Simulation summary

[GGA-PBEsol] Ga2CS (space group #8), with +3.6% equibiaxial strain parallel to (10-10) in the ordered crystal's frame: lattice constant a = 5.969 Å, lattice constant b = 3.625 Å, lattice constant c = 6.355 Å
[GGA-PBE] AuCu (space group #187): lattice constant a = 2.859 Å, lattice constant c = 4.334 Å
[GGA-PBE] InGa3N4 (space group Pc), C substituting for N (site 4 of 4), 12.5% C: lattice constant a = 6.378 Å, lattice constant b = 5.735 Å, lattice constant c = 6.330 Å, mean distance from the doped site to its 4 nearest neighbours = 2.044 Å, change in volume per atom = 1.286 %
[GGA-PBEsol] ScNbCS (space group #160): lattice constant a = 3.306 Å, lattice constant c = 17.63 Å
[GGA-PBEsol] Al (space group Fm-3m): lattice constant a = 4.015 Å, density = 2.768 g/cm³, mean distance to the nearest neighbour = 2.839 Å, shortest distance between two atoms = 2.839 Å; vs measured: a = 4.05 Å (fcc, 298 K, X-ray diffraction), density 2.7 g/cm³ (cast)
[r²SCAN] NiO (space group #131): lattice constant a = 2.789 Å, lattice constant c = 4.959 Å
[GGA-PBEsol] AuAg3 (space group #194), Ni substituting for Au (Ni_Au), substituted fraction x = 1/6: lattice constant a = 5.690 Å, lattice constant c = 4.693 Å, mean distance from the doped site to its 12 nearest neighbours = 2.809 Å, change in volume per atom = -1.595 %
[r²SCAN] TiHf2NbC4 (space group #2), B substituting for C (B_C) (next to 3 Hf, 1 Nb and 2 Ti), substituted fraction x = 1/16: lattice constant a = 3.207 Å, lattice constant b = 5.551 Å, lattice constant c = 5.555 Å, mean distance from the doped site to its 6 nearest neighbours = 2.296 Å, change in volume per atom = 0.633 %
[GGA-PBE] mitrofanovite Pt3Te4: lattice constant a = 4.045 Å, lattice constant c = 36.62 Å, density = 10.52 g/cm³, mean distance to the nearest neighbour = 2.668 Å, shortest distance between two atoms = 2.635 Å; vs measured: a = 3.99, c = 35.4 Å (trigonal layered mitrofanovite, single crystal, hexagonal setting, synchrotron X-ray diffraction)
[GGA-PBE] YNi2Si2 (space group #139): lattice constant a = 3.970 Å, lattice constant c = 9.552 Å; vs measured: a = 3.955, c = 9.568 Å (powder, X-ray diffraction)
[GGA-PBE] C-type Y2O3: lattice constant a = 10.66 Å; vs measured: a = 10.6 Å (bixbyite, phase in directionally solidified NiO-Y2O3 eutectic, X-ray diffraction)
[r²SCAN] MgCr2O4 (space group #141), Bi substituting for Mg (Bi_Mg), substituted fraction x = 1/4: lattice constant a = 6.027 Å, lattice constant c = 8.443 Å, mean distance from the doped site to its 4 nearest neighbours = 2.182 Å, change in volume per atom = 5.776 %
[r²SCAN] HfTaC2 (space group Cm), N substituting for C (site 1 of 6), 16.7% N: lattice constant a = 16.66 Å, lattice constant b = 3.200 Å, lattice constant c = 5.567 Å, mean distance from the doped site to its 6 nearest neighbours = 2.281 Å, change in volume per atom = -0.741 %
[GGA-PBE] Cu3Au-type PtCu3, Pb substituting for Pt (Pb_Pt), 25% Pb-doped: lattice constant a = 3.786 Å, mean distance from the doped site to its 12 nearest neighbours = 2.746 Å, change in volume per atom = 4.570 %
[PBE+D3(BJ)] TaSnSe4 (space group #10): lattice constant a = 5.915 Å, lattice constant b = 3.628 Å, lattice constant c = 6.770 Å, density = 7.037 g/cm³, mean distance to the nearest neighbour = 2.620 Å, β of the conventional cell = 91.31 °
[GGA-PBEsol] otavite (CdCO3) (space group R-3c): lattice constant a = 4.960 Å, lattice constant c = 16.18 Å, density = 4.984 g/cm³, mean distance to the nearest neighbour = 1.495 Å, mean distance from Cd to its 6 nearest neighbours = 2.296 Å; vs measured: a = 4.92, c = 16.298 Å (calcite type (otavite), 299 K, X-ray diffraction), density 5.03 g/cm³ (otavite)
[GGA-PBE] ordered Hf0.5Zr0.5O2 (space group #50): lattice constant a = 5.100 Å, lattice constant b = 5.254 Å, lattice constant c = 5.099 Å
[r²SCAN] GeAs, isolated sheet: lattice constant a = 3.770 Å, lattice constant b = 21.91 Å, mean distance to the nearest neighbour = 2.446 Å, height between the outermost atoms = 5.018 Å, mean distance from Ge to its 4 nearest neighbours = 2.455 Å
[GGA-PBE] Pt4Pd2Si3 (space group Amm2): lattice constant a = 3.568 Å, lattice constant b = 11.01 Å, lattice constant c = 6.733 Å, density = 13.53 g/cm³, mean distance to the nearest neighbour = 2.456 Å, mean distance from Pd to its 12 nearest neighbours = 2.750 Å
[GGA-PBE] Mo2CuAl5 (space group #123), vanadium substituting for Mo (next to 8 Al and 4 Cu), 25% V-doped: lattice constant a = 3.769 Å, lattice constant c = 8.281 Å, mean distance from the doped site to its 12 nearest neighbours = 2.699 Å, change in volume per atom = -0.567 %
[PBE+D3(BJ)] BiSb3Te6 (space group #8): lattice constant a = 20.12 Å, lattice constant b = 4.300 Å, lattice constant c = 7.457 Å, density = 6.950 g/cm³, mean distance to the nearest neighbour = 3.036 Å, β of the conventional cell = 97.05 °
[GGA-PBEsol] MnS (space group #166), As substituting for S (As_S), substituted fraction x = 1/14: lattice constant a = 3.576 Å, lattice constant c = 8.639 Å, mean distance from the doped site to its 6 nearest neighbours = 2.535 Å, change in volume per atom = -0.136 %
[GGA-PBEsol] TiWBSe (space group #187), Cl substituting for Se (Cl_Se) (next to 6 W), substituted fraction x = 1/8: lattice constant a = 3.285 Å, lattice constant c = 11.77 Å, mean distance from the doped site to its 6 nearest neighbours = 2.795 Å, change in volume per atom = 0.310 %
[GGA-PBE] NbW2 (space group #69): lattice constant a = 3.214 Å, lattice constant b = 4.543 Å, lattice constant c = 13.71 Å, density = 15.28 g/cm³, mean distance to the nearest neighbour = 2.749 Å, shortest distance between two atoms = 2.732 Å
[GGA-PBE] B3 ZnO: lattice constant a = 4.619 Å, density = 5.486 g/cm³, mean distance to the nearest neighbour = 2.000 Å, shortest distance between two atoms = 2.000 Å; vs measured: a = 4.463 Å (zinc blende); ZnO (P63mc): density 5.606 g/cm³ (bulk)
[r²SCAN] Ga3N2P (space group #156): lattice constant a = 3.400 Å, lattice constant c = 16.88 Å
[GGA-PBEsol] Si12CN15 (space group #143): lattice constant a = 7.811 Å, lattice constant c = 5.638 Å
[r²SCAN] V5B2Si (space group I4/mcm), Cl substituting for B, 25% Cl: lattice constant a = 5.871 Å, lattice constant c = 10.64 Å, mean distance from the doped site to its nearest neighbour = 2.300 Å, change in volume per atom = 3.251 %
[PBE+D3(BJ)] ordered InSe0.5S0.5 (space group #187): lattice constant a = 3.955 Å, lattice constant c = 16.48 Å
[PBE+D3(BJ)] 2H-SnS2: lattice constant a = 3.673 Å, lattice constant c = 5.793 Å, density = 4.485 g/cm³, mean distance to the nearest neighbour = 2.586 Å, mean spacing of the layers = 5.793 Å; vs measured: a = 3.645 Å (CdI2 type (C6)), density 4.5 g/cm³ (288 to 298 K)
[GGA-PBEsol] Ir3Pt (space group #59): lattice constant a = 2.728 Å, lattice constant b = 3.849 Å, lattice constant c = 10.90 Å
[rVV10] WMo3Te8 (space group Imm2): lattice constant a = 3.599 Å, lattice constant b = 28.46 Å, lattice constant c = 6.233 Å